Calculated properties

Formula, Space group, Functional, Remark, Result, experiment
KGdSiS4, P21, r2SCAN+rVV10, -, calculated least direct gap slope with log volume 0.05 eV; log moment slope with log volume 0.00; hydrostatic bulk modulus 28.5 GPa, -
monoclinic O₈P₂SrV, C2/m, r2SCAN+U, -, calculated least direct gap slope with log volume -0.37 eV; log moment slope with log volume 0.27; hydrostatic bulk modulus 67.8 GPa, -
triclinic HO₁₀P₃PrRb, P-1, r2SCAN meta-GGA, 4f levels left out, calculated least direct gap slope with log volume -3.57 eV; hydrostatic bulk modulus 33.8 GPa, -
BiAlO3, R-3, r2SCAN+rVV10, -, calculated least direct gap slope with log volume 1.63 eV; hydrostatic bulk modulus 24.7 GPa, -
rhombohedral BaF₆Sn, R-3, r2SCAN meta-GGA, -, calculated least direct gap slope with log volume -4.24 eV; hydrostatic bulk modulus 43.1 GPa, -
monoclinic O₄TiZn₂, C2/m, r2SCAN meta-GGA, -, calculated least direct gap slope with log volume -2.70 eV; hydrostatic bulk modulus 42.7 GPa, "O4TiZn2 (alloy, Fd-3m): bulk modulus = 162 GPa (synchrotron XRD in a diamond-anvil cell)"
monoclinic LiNb₃O₈, C2/c, r2SCAN meta-GGA, -, calculated least direct gap slope with log volume -1.03 eV; hydrostatic bulk modulus 105 GPa, -
hexagonal Ba₄Nb₂O₉, P6₃/m, r2SCAN meta-GGA, -, calculated least direct gap slope with log volume -0.98 eV; hydrostatic bulk modulus 79.9 GPa, -
cubic F₆Ni₃O₆Sb₄, I-43m, r2SCAN+U, -, calculated least direct gap slope with log volume 4.74 eV; log moment slope with log volume 0.03; hydrostatic bulk modulus 84.0 GPa, -
rhombohedral MgTeO₃·6H₂O, R3, r2SCAN+rVV10, -, calculated least direct gap slope with log volume 0.37 eV; hydrostatic bulk modulus 34.6 GPa, -
Zr3Sn2Se8, C2/m, r2SCAN+rVV10, -, calculated least direct gap slope with log volume 5.30 eV; hydrostatic bulk modulus 39.6 GPa, -
hexagonal MoS₄Se₂W₂, P-6m2, r2SCAN+rVV10, -, calculated least direct gap slope with log volume -1.49 eV; hydrostatic bulk modulus 35.9 GPa, -
monoclinic Ca₂FeO₈Ta₂, C2/c, r2SCAN+U, -, calculated least direct gap slope with log volume 2.84 eV; log moment slope with log volume -0.01; hydrostatic bulk modulus 99.2 GPa, -
ZnCr2TiO6, R3, r2SCAN+U, -, calculated least direct gap slope with log volume 0.99 eV; log moment slope with log volume 0.16; hydrostatic bulk modulus 211 GPa, -
monoclinic AsAuTe₂, P2, r2SCAN+rVV10, -, calculated least direct gap slope with log volume -0.32 eV; hydrostatic bulk modulus 24.7 GPa, -
monoclinic BaSe₄SiSr, P2₁/m, r2SCAN+rVV10, -, calculated least direct gap slope with log volume 2.38 eV; hydrostatic bulk modulus 34.5 GPa, -